Computed values

Calculations on Zn₂Mg₃O₅ (C2/m) with DFT (PBE) yield a cell parameter a of 10.06 Å, a unit-cell parameter b of 3.032 Å, a c of 7.417 Å, a ρ_calc of 4.787 g/cm^3, an average nearest-neighbor distance of 2.130 Å and a cell angle beta (conventional cell) of 119.5 deg.
With PET-MAD-S 1.6 (machine-learned potential), we obtain for Y2Al3As2 (C2/m) (remark: without LO-TO splitting) a top zone-centre optical mode of 283 cm⁻¹.
With HSE06@PBE, we obtain for the (11-20) surface of h-MgO (P63/mmc) (5.2 Å film) a CBM depth below vacuum of 2.08 eV. When MgO (Fm-3m) is measured, the electron affinity is 0.85 eV.
With SevenNet-l3i5 (machine-learned potential), we obtain for Ga substituting for Sn in MgCu4Sn (F-43m) (1 in 4) a ΔE_sub of 0.08 eV.
Calculations on the V_As× defect in Al₂InP₂As (Imm2) (supercell size: 30 atoms) with DFT (PBEsol) (remark: doubtful: the moment doesn't fit the electron count, so bands are partly filled on this k-mesh) yield a net magnetic moment of the simulation cell (spin only) of 0.556 μ_B and a highest spin magnetic moment among all atomic sites of 0.034 μ_B.
Calculations on a thin film exposing the (110) face of Ge₂N₂O (around 9 angstroms thick, outermost nitrogen swapped out for antimony) with PBE+D3(BJ) yield an ionization energy of 4.81 eV.
Calculations on HfZrN2 (P-6m2) with DFT (PBE) yield an electronic density of states near the Fermi level (within about 0.4 eV) of 0.242 states/eV per atom.
Calculations on a 2D form of Ge₂SSe (Pmc2₁) (2L) with optB86b-vdW yield an ionization energy of 4.85 eV. When Ge2SSe (alloy, Pnma) is measured, the ionisation energy is 5.6 eV (XPS).
With DFT (r2SCAN), we obtain for ScGaAl2O6 (R3) an elastic stiffness c44 of 102.5 GPa, a Poisson's ratio from the Hill-averaged bulk and shear moduli of 0.286, a polycrystalline longitudinal elastic wave velocity v_l of 9.002 km s⁻¹, a transverse wave speed c_T in a polycrystalline solid of 4.928 km s⁻¹ and a θ_D from elastic constants of 771.3 K.
Calculations on a 2D form of 3R-MoSe₂ (R3m) (1-layer) with r2SCAN+D3(BJ) yield a CBM depth below vacuum of 3.98 eV.
With RPBE, we obtain for a (010)-oriented surface of AlInCu₂O₄ (C2/m) (7.7 Å thick layer) an ionization energy of 4.46 eV.
Calculations on Hf₄C₃N (Pm-3m) with WC (remark: doubtful: the k-mesh, or the interpolation on it, may be too coarse) yield an electronic density of states near the Fermi level (within about 0.4 eV) of 0.194 states/eV per atom.
With optB88-vdW, we obtain for a (11-20)-oriented surface of Ni₃Ir (R-3m) (7.8 Å thick layer) a net magnetic moment μ of 0.58 μB per atom.
Calculations on In substituting for Al (14-fold site) in NiCu3Al4 (P4/mmm) (6.25% In) with DFT (PBEsol) yield a cell parameter a of 2.935 Å, a c of 11.90 Å, an average distance from the impurity site to the 14 nearest atoms of 2.778 Å and a relative change in volume per atom of 1.917 %.
With PBE+D3(BJ), we obtain for NbSe₂ (P6₃/mmc) a formation enthalpy of -0.86 eV per atom.
With DFT (PBEsol), we obtain for GaInPAs (Cm) a calculated max. energy gap near E_F of 0.396 eV and a calculated HOMO-LUMO energy gap ΔE_HL of 0.396 eV.
Calculations on Ta2MoCo (Fm-3m) with MACE-MPA-0 (machine-learned potential) yield a polycrystalline longitudinal elastic wave velocity v_l of 5.137 km s⁻¹, a transverse wave speed c_T in a polycrystalline solid of 2.567 km s⁻¹ and a θ_D from elastic constants of 343.6 K.
Calculations on LiY3S3Se2 (P-62m) with DFT (PBEsol) (remark: doubtful) yield a directional harmonic mean hole mass ⟨1/m_h*⟩⁻¹ of 0.894 m0.
With DFT (r2SCAN), we obtain for the Oᵢ× defect in Hf₅C₄N (R-3m) (supercell size: 30 atoms) an electronic density of states near the Fermi level (within about 0.4 eV) of 0.147 states/eV per atom.
With DFT (PBE), we obtain for a neutral Si vacancy (site 1 of 2) in GeSi3O8 (C2/m) (36-atom cell) (remark: doubtful: the moment doesn't fit the electron count, so bands are partly filled on this k-mesh) a net magnetic moment of the simulation cell (spin only) of 3.482 μ_B and a highest spin magnetic moment among all atomic sites of 0.471 μ_B.
With DFT (PBEsol), we obtain for the V_Te× defect (site 2 of 2) in Cd₃Se₂Te (P3m1) (supercell size: 36 atoms) an average outward displacement of the defect's nearest neighbors of -0.406 Å and a greatest distance moved by any host atom of 0.705 Å.
With DFT (PBE), we obtain for the (111) surface of Co (Fm-3m) (8.1 Å film) a surface energy of 2.05 J/m². Experiment gives Co (Fm-3m) a mean surface energy of 1.95 J/m² (solid-vapour, near melting point).
With DFT (r2SCAN), we obtain for a 2D form of Ga₄TeSeS₂ an in-plane ⟨Y_2D⟩ of 76.19 N/m.
With PBE+D3(BJ), we obtain for O substituting for N (site 1 of 2) in β-Si3N4 (P63/m) (1 in 16) (remark: doubtful: it includes the strain energy of another functional's geometry) a ΔE_sub of 1.44 eV.